tetragonal MgNb₂O₆ (space group No. 113) by DFT (PBEsol) => volume 11 Å³ per atom [experiment: MgNb2O6 (Pbcn): volume 11.31 Å³/atom (diffraction)]